crystal & symmetry & system & theory & remark & result & measured \\
\hline
C2H4N2NiSe4 & P21/c & - & HISS & - & theoretical smallest direct gap 3.210 eV; hole mass (harmonic mean over directions) 1.635 m_e & - \\
TeAsI & P3m1 & - & sX-LDA & - & theoretical smallest direct gap 1.336 eV & - \\
TiMnIrNi & P42/mmc & - & r²SCAN & - & density of states within about 0.2 eV of the Fermi level 0.480 states/eV per atom; spin polarisation near the Fermi level -79.08 %; shear modulus (Hill average) 87.12 GPa; Young's modulus (Hill average) 227.8 GPa; elastic constant C11 274.4 GPa; elastic constant C12 129.3 GPa & - \\
Mo-Ru-Co compound MoRuCo & Amm2 & - & MACE-MPA-0 (machine-learned potential) & without LO-TO splitting & highest zone-center phonon 220 cm-1 & - \\
Re-Fe-Pt-Pd compound Re4Fe2PtPd3 & P4mm & lattice parameters set to Re4Fe2PtNi3 values & r²SCAN & - & density of states within about 0.2 eV of the Fermi level 0.771 states/eV per atom; spin polarisation near the Fermi level 4.12 %; largest spin moment on one atom 2.141 μB & - \\
Re-Au-Cu compound ReAu3Cu & C2/c & -3% biaxial strain in (100), no Poisson relaxation & HSE12s & - & theoretical band gap 0.0 eV & - \\
orthorhombic tridymite (SiO2) & C2221 & +2.4% (010) biaxial strain & HSE06 & - & longest distance from Si to its first shell of neighbours 1.609 Å; strain normal to the (010) plane -0.442 % & - \\
Ta2Nb9 & C2/m & +3% uniaxial strain along [001] & r²SCAN & - & density of states within about 0.4 eV of the Fermi level 1.371 states/eV per atom; energy relative to the unstrained cell 4.883 meV/atom; uniaxial stress, positive in tension 2.344 GPa & - \\
CdPb3S3Se & Pmmm & lattice parameters set to MgPb3S3Se values & HSE06 & - & theoretical smallest direct gap 0.610 eV & - \\
Pt-Cu-Al compound Pt4CuAl5 & P4/mmm & - & r²SCAN & - & formation energy -0.9 eV/atom & - \\
C6H18Cl4P2Si & P21/c & 0.5 GPa & TASK & - & theoretical smallest direct gap 5.834 eV & - \\
Hf-Zr-Ru-Co compound HfZrRuCo & F-43m & - & HSE06 & - & volume 17 Å³/atom & - \\
hafnium palladium silicide (Hf2Pd3Si4) & P-3m1 & - & vdW-DF-C09 & doubtful: it includes the strain energy of another functional's geometry & formation energy -0.3 eV/atom & - \\
TlSeO2F & P21/m & - & mBJ & doubtful & electron effective mass 1.09 m_e & - \\
copper platinum fluoride (CuPtF6) & P-1 & - & SevenNet-0 (machine-learned potential) & doubtful & bulk modulus 33 GPa & - \\
iron nickel germanide (Fe2Ni3Ge) & P-3m1 & - & SevenNet-l3i5 (machine-learned potential) & without LO-TO splitting & highest zone-center phonon 273 cm-1 & - \\
Al2Cu & I4/mmm & - & PBEsol+D3(BJ) & doubtful: it includes the strain energy of another functional's geometry & energy relative to the I4/mcm structure 76.82 meV/atom & - \\
lanthanum aluminum hydride (LaAlH6) & R-3m & - & r2SCANh & - & volume 9 Å³/atom & - \\
Nb-Al-Pb compound Nb6AlPb & Pm-3 & - & PBEsol & - & lowest optical phonon at the zone centre (negative if imaginary) 56.27 cm⁻¹ & - \\
osmium fluoride (OsF6) & P-31m & - & LDA & - & magnetic moment 0.3 μB/atom & - \\
Zn3Sn3Se2Te4 & C2/m & - & PET-MAD-S 1.6 (machine-learned potential) & doubtful: it relaxed to a cell whose proportions differ from the given one's by over 8% & lowest optical phonon at the zone centre (negative if imaginary) -86.55 cm⁻¹ & - \\
magnesium carbide (MgC2) & P42/mnm & +0.8% (001) biaxial strain & LDA & - & onset of strong absorption (10 per μm) 4.510 eV; reflectance at 589 nm 15.94 %; refractive index at 589 nm 2.329; extinction coefficient at 589 nm 0.000; refractive index at 193 nm 1.712; extinction coefficient at 193 nm 2.055 & - \\
Zr-Co compound ZrCo7 & P-6m2 & - & r²SCAN & - & lowest optical phonon at the zone centre (negative if imaginary) -210.9 cm⁻¹ & - \\
Mo-Ru-Ag-Al compound Mo3Ru3AgAl & Pmm2 & shear strain of +3% between the [010] and [001] directions & r²SCAN & - & mean distance to the nearest neighbour 2.457 Å; shortest distance from Al to its first shell of neighbours 2.612 Å; longest distance from Al to its first shell of neighbours 2.840 Å & - \\
anatase TiO2 & I41/amd & +1% biaxial strain in the (001) plane & PBEsol & - & volume 11 Å³/atom & unstrained TiO2 (I41/amd): volume = 11.37 Å³/atom (298 K, diffraction) \\
Pt4GeS5 & R-3m & - & SOGGA & doubtful: it includes the strain energy of another functional's geometry & formation energy -0.1 eV/atom & - \\
zirconium platinum sulfide (ZrPtS4) & P2/m & uniaxial strain ∥ [001]: +1%, transverse dimensions constant & TPSSh & - & theoretical band gap 1.3 eV & - \\
sodium chromium iodide (Na3CrI6) & P-31c & - & PBEsol & - & electron effective mass 5.29 m_e & - \\
magnesium silver tin sulfide (MgAg2SnS4) & I222 & - & r²SCAN & - & volume 23 Å³/atom & - \\
Sr3Ta2O8 & R-3m & -2% uniaxial strain along [1-100] & r²SCAN & doubtful: the cells may differ in a second way, such as a distortion that only some of them made, so their differences needn't come from the stated change & hole mass (harmonic mean over directions) 2.268 m_e; energy relative to the unstrained cell 1.652 meV/atom; uniaxial stress, positive in tension -1.517 GPa & - \\
ScNi & Pm-3m & - & PBEsol & - & volume 15 Å³/atom & volume = 15.94 Å³/atom (diffraction) \\
lithium manganese oxide (Li14Mn2O9) & P-3 & +1% (0001) biaxial strain & r²SCAN & - & volume 9 Å³/atom & - \\